* Ba3Zr2S7 (P42/mnm), on the r2SCAN+rVV10 structure: G₀W₀@r2SCAN calculated energy band gap 1.89 eV; vs experiment: band gap = 1.28 eV (single crystal, 295 K, photoluminescence peak)
* K2Te (Fm-3m), on the r2SCAN+rVV10 structure: G₀W₀@r2SCAN calculated energy band gap 4.03 eV
* beta-NaFeO2-type lithium thioindate, on the r2SCAN structure: G₀W₀@HSE06 calculated energy band gap 4.11 eV; vs experiment: band gap = 3.56 eV (295 K, optical transmittance)
* zirconium trisulfide (P2₁/m, monoclinic): HSE06+D3 calculated energy band gap 1.88 eV; vs experiment: optical gap = 2.0 eV (rounded literature value)
* tellurium tetraiodide (I4₁/amd, tetragonal), on the r2SCAN+rVV10 structure: B3LYP (remark: it relaxed far from the starting structure) calculated energy band gap 2.61 eV
* La2Ti2O7 (P21): r2SCAN calculated energy band gap 3.30 eV; vs experiment: optical gap = 4.0 eV
* Tl2Hg3S4 (C2/c), on the r2SCAN+rVV10 structure: r2SCAN with spin-orbit coupling calculated energy band gap 1.79 eV; vs experiment: optical gap = 2.05 eV (at an unstated temperature)
* EuVO4 (I41/amd): HSE06+D3 calculated energy band gap 3.60 eV